{"compound": "ordered GeS₀.₁₂₅Se₀.₈₇₅", "space_group": "Pm", "method": "rev-vdW-DF2", "hole effective mass (harmonic mean over directions) [mₑ]": 0.407}
{"compound": "ordered WS₁.₅Te₀.₅", "space_group": "Pmn2₁", "method": "PBE+D3(BJ)", "a [angstrom]": 3.239, "cell length b [angstrom]": 5.571, "lattice parameter c [angstrom]": 12.76, "mass per unit volume [g/cm3]": 8.529, "mean distance to the closest neighbouring atom [angstrom]": 2.458}
{"compound": "Na6ZnSn2", "space_group": "C2/m", "method": "LDA", "volume per atom [Å³/atom]": 26.0, "lab value": "volume 28.26 Å³/atom (293 K, diffraction)"}
{"compound": "WMoS₂Se₂", "space_group": "Pm", "system": "(001) plane strained biaxially by +2%", "method": "HSE06", "calculated energy gap [eV]": 1.03, "lab value": "WMoS2Se2 (alloy, P63/mmc): optical gap 1.74 eV (nanostructure, UV-Vis absorbance)"}
{"compound": "cubic perovskite BaRuO3", "space_group": "Pm-3m", "method": "AM05", "DOS near E_F (about ±0.2 eV) [states/eV per atom]": 0.765, "spin polarisation of the electronic states near the Fermi level [%]": 4.95, "largest local magnetic moment (spin contribution) [μ_B]": 0.724}
{"compound": "InAs", "space_group": "P63mc", "system": "on the lattice of InP", "method": "MACE-MPA-0+D3(BJ) (machine-learned potential)", "second-order elastic constant C44 [GPa]": 15.83, "isotropic Poisson ratio (VRH)": 0.406, "longitudinal acoustic velocity (polycrystalline average) [km s⁻¹]": 4.267, "transverse sound velocity v_t of the polycrystalline aggregate [km s⁻¹]": 1.696, "θ_D from elastic constants [K]": 193.4, "lab value": "unstrained InAs (F-43m): Poisson's ratio 0.282 (isotropic average of measured elastic constants), longitudinal speed of sound 4.2 km/s, transverse speed of sound 2.35 km/s; unstrained InAs (sphalerite, F-43m): Debye temperature 249 K"}
{"compound": "Ga₂SbBr", "space_group": "Cm", "method": "HSE06@PBE", "calculated energy gap [eV]": 1.02}
{"compound": "Lu12Fe3In2", "space_group": "I4/mmm", "method": "PBE", "a [angstrom]": 9.553, "lattice parameter c [angstrom]": 9.181}
{"compound": "SnSiO4", "space_group": "P21", "method": "PBEsol", "volume per atom [Å³/atom]": 18.0}
{"compound": "Li₂C₃", "space_group": "C2/m", "method": "rev-vdW-DF2", "calculated energy gap [eV]": 0.00}
{"compound": "Bi₂RuFeO₆", "space_group": "R3", "method": "PET-OMat-S (machine-learned potential)", "volume per atom [Å³/atom]": 13.2}
{"compound": "Eu₂AgCuP₂", "space_group": "P6̄m2", "method": "MACE-MPA-0 (machine-learned potential)", "enthalpy of formation [eV/atom]": -0.81}
{"compound": "CoGe", "space_group": "P6₃/mmc", "method": "LDA", "enthalpy of formation [eV/atom]": 0.28}
{"compound": "Cu4OCl2", "space_group": "I4/mmm", "system": "at 9 GPa", "method": "GFN1-xTB (tight binding)", "remark": "doubtful: it relaxed to a cell whose proportions differ from the given one's by over 8%", "volume per atom [Å³/atom]": 14.0}
{"compound": "La₂RuFeSi₂", "space_group": "P4̄m2", "method": "PET-OMat-S (machine-learned potential)", "compression modulus [GPa]": 60}
{"compound": "Ga-I", "method": "r2SCAN+D3(BJ)", "DOS near E_F (about ±0.2 eV) [states/eV per atom]": 0.178}